First-principles data

Formula; Space group; Case; measured; Theory; Remark; Result
L12 Fe3Pt; -; -; -; SevenNet-l3i5 (machine-learned potential); -; E_form -0.15 eV per atom
hexagonal Ca3ZnO4; P-6m2, No. 187; -; -; rigid-ion Morse (force field); -; frequency of the lowest Γ-point optical mode (negative values denote imaginary frequencies) -101.7 1/cm
Cu3BiPAs2; P-6m2; -; -; DFT (LDA); -; density of states N(E) averaged over approximately E_F ± 0.2 eV 0.685 states/eV per atom
AuAg2Pd2; Aea2; -; -; DFT-PBEsol; -; density of states N(E) averaged over approximately E_F ± 0.2 eV 0.434 states/eV per atom
L12 NbZn3; Pm-3m, No. 221; -; volume = 15.22 Å³/atom (diffraction); DFT (r2SCAN); -; V/N 14.9 Å³/atom
ThCr2B6; Immm; -; -; SevenNet-l3i5 (machine-learned potential); -; E_form -0.63 eV per atom
monoclinic GeHf2O6; C2, No. 5; -; -; DFT-PBEsol; doubtful; hole effective mass (harmonic mean over directions) 4.068 m₀
orthorhombic BaSrZr2O6; Cmcm, No. 63; +0.8% biaxial strain in the (001) plane; -; DFT (r2SCAN); -; electron effective mass 0.61 m₀
tetragonal LiNi2FeO4; P-421m, No. 113; -; -; DFT (r2SCAN); -; highest spin moment of any atom 2.760 μB
tetragonal La2AsF2Cl; P4mm, No. 99; -; -; DFT (r2SCAN); -; electron effective mass 0.32 m₀
hexagonal SiO2; P6222, No. 180; +0.75% uniaxial strain along [1-100]; SiO2 (amorphous): electron mass = 0.5 m_e (film, tunnelling effective mass, thermally grown thin oxide, Fowler-Nordheim tunnelling); DFT-PBEsol; -; electron effective mass 0.52 m₀
trigonal AgCu2Sn; P3m1, No. 156; -; -; MACE-MPA-0 (machine-learned potential); without LO-TO splitting; ω_max(Γ) 202 1/cm
orthorhombic Sb2S3; Pnma, No. 62; -1.5% uniaxial strain along [010]; unstrained Sb2S3 (orthorhombic, Pnma): band gap = 1.7 eV (300 K); PBE0; -; computed bandgap energy 2.41 eV
orthorhombic KNaBi2Hf4O12; Pmm2, No. 25; -0.5% biaxial strain in the (100) plane; -; DFT-PBEsol; -; "hole effective mass (harmonic mean over directions) 1.732 m₀; E(ε) − E(0) 0.678 meV atom⁻¹; avg. in-plane stress (+ = tension) -1.333 GPa"
hexagonal HgS; P63mc, No. 186; started as P63mc (form 1); HgS (cinnabar, P3121): formation enthalpy = -13.9 kcal/mol, or -0.301 eV/atom (298 K); DFT (r2SCAN); doubtful; E_form -0.19 eV per atom
KCaF3; Pm-3m; -; -; PET-OMat-S (machine-learned potential); -; V/N 18.0 Å³/atom
BiSbGa2Te6; -; freestanding sheet; -; HSE06@PBE; -; computed bandgap energy 0.85 eV
bct Sn; I4/mmm; -; -; GFN1-xTB (tight binding); -; "second-order elastic constant C11 136.1 GPa; second-order elastic constant C12 169.6 GPa; second-order elastic constant C13 153.5 GPa; second-order elastic constant C33 269.6 GPa; second-order elastic constant C44 117.8 GPa"
monoclinic BaSrIn2O5; Cc, No. 9; +1.5% uniaxial strain along [100]; -; HSE06@PBE; -; computed bandgap energy 2.18 eV
RbLiTa2O6; Pmm2; -; -; MACE-MPA-0 (machine-learned potential); -; frequency of the lowest Γ-point optical mode (negative values denote imaginary frequencies) 71.96 1/cm
LuGa3O6; Cm; -; -; MACE-MPA-0 (machine-learned potential); -; V/N 12.5 Å³/atom
Zn5S4Te; I-4m2; -; -; Stillinger-Weber (force field); -; V/N 21.7 Å³/atom
monoclinic MnFe4Pt2Pd3; Pm, No. 6; -; -; DFT-PBE; -; V/N 14.1 Å³/atom
SnGe2Te3; Immm; -; -; DFT-PBEsol; doubtful: the gap is so narrow that the bands may be crossed or inverted; computed minimum direct band gap 0.103 eV